{"compound": "Ge3P4", "space_group": "P63/m", "method": "DFT (PBE)", "density [g/cm³]": 3.352, "mean distance to the nearest neighbour [Å]": 2.366, "lattice constant a [Å]": 10.05, "lattice constant c [Å]": 3.874, "mean distance from the P site to its 3 nearest neighbours [Å]": 2.381}
{"compound": "MoWN2I2", "space_group": "P-6m2", "method": "r2SCAN+rVV10", "density of states within about 0.2 eV of the Fermi level [states/eV per atom]": 0.428}
{"compound": "TaRuRhCo intermetallic", "space_group": "Pmmm", "system": "+1.5% uniaxial strain along [010]", "method": "DFT (r2SCAN)", "density of states within about 0.2 eV of the Fermi level [states/eV per atom]": 0.814, "mean Fermi velocity [10⁵ m/s]": 4.026}
{"compound": "AlB2-type niobium diboride", "space_group": "P6/mmm", "method": "PET-OMat-S (machine-learned potential)", "bulk modulus [GPa]": 263}
{"compound": "InGaAl2O6 (indium gallium aluminum oxide)", "space_group": "R3", "system": "-2.4% uniaxial strain along [0001]", "method": "DFT (PBEsol)", "mean electron effective mass [electron masses]": 0.31}
{"compound": "ordered Hf0.25Ti0.75Si", "space_group": "P21/m", "system": "P21/m order with 40% unlike pairs", "method": "DFT (r2SCAN)", "calculated band gap [eV]": 0.00}
{"compound": "La2Co3", "space_group": "Cmce", "system": "-1% biaxial strain in the (001) plane", "method": "DFT (PBE)", "lattice constant a [Å]": 4.721, "lattice constant b [Å]": 10.21, "lattice constant c [Å]": 7.934, "density [g/cm³]": 7.896, "mean distance to the nearest neighbour [Å]": 2.602, "shortest distance from Co to its first shell of neighbours [Å]": 2.361, "experiment": "La2Co3 (Cmce): a = 4.853, b = 10.35, c = 7.801 Å (diffraction, on the paper's own axes)"}
{"compound": "MgCd2CoO4 (magnesium cadmium cobalt oxide)", "space_group": "Cm", "system": "-1.5% uniaxial strain along [001]", "method": "DFT (PBEsol)", "net magnetic moment [μB per atom]": 0.00}
{"compound": "GdYO3 (gadolinium yttrium oxide)", "space_group": "P3m1", "method": "PBE0", "largest spin moment on one atom [μB]": 6.840}
{"compound": "PdCu2", "space_group": "P-3m1", "method": "DFT (PBEsol)", "density [g/cm³]": 10.27, "mean distance to the nearest neighbour [Å]": 2.536, "lattice constant a [Å]": 2.643, "lattice constant c [Å]": 6.243, "mean distance from the Cu site to its 12 nearest neighbours [Å]": 2.601}
{"compound": "LiBaAs (lithium barium arsenide)", "space_group": "P-6m2", "system": "+2.4% biaxial strain in the (0001) plane, other dimensions held", "method": "RPBE", "energy relative to the unstrained cell [meV/atom]": 9.283, "mean in-plane stress, positive in tension [GPa]": 1.938}
{"compound": "beta-quartz GeO2", "space_group": "P6222", "method": "HSE06+D3(BJ)", "calculated smallest direct gap [eV]": 5.222, "experiment": "GeO2 (rutile, P42/mnm): band gap = 4.68 eV"}